Crystal  Space group  Case  Theory  Remark  Result  measured
SnO2  I4/m  (100) surface, 10.8 Å film  PBE+D3  -  valence band maximum below the vacuum level 7.6 eV  SnO2 (P42/mnm): ionisation energy = 8.6 eV
Ga2CS  R3m  (11-20) surface, 10.5 Å film  DFT-PBEsol  -  valence band maximum below the vacuum level 5.1 eV  -
CSi₃  R3m  (112̄0) surface, 8.3 Å film  DFT-PBE  doubtful: it includes the strain energy of another functional's geometry  surface formation energy 0.9 J/m^2  -
ScAuGe  P6₃mc  neutral V_Au center, 36-atom cell  DFT-PBE  -  mean outward displacement of first-shell atoms from the defect site -0.163 Å; maximum host-atom displacement 0.201 Å  -
Hg₃Cd₂SeTe₄  Cm  -  DFT (r2SCAN)  -  density 6.888 g/cm3; average nearest-neighbor distance 2.777 Å; a-axis length 23.85 Å; lattice parameter b 4.595 Å; unit-cell edge length c 6.472 Å; angle between the a and c axes of the conventional cell 105.7 °  -
B3 ZnO  -  (1 1 0) surface, 6.4 Å film  HSE06@PBE  -  calculated bandgap energy 3.0 eV  bulk ZnO (zinc blende, F-43m): band gap = 3.27 eV
Ta₂GaAg₅  P4̄m2  -  DFT-PBE  -  formation energy per atom 0.4 eV atom⁻¹  -
paraelectric LiTaO₃  -  -  DFT-PBE  -  atomic volume 11 Å^3/atom  LiTaO3 (R3c): volume = 10.56 Å³/atom (diffraction)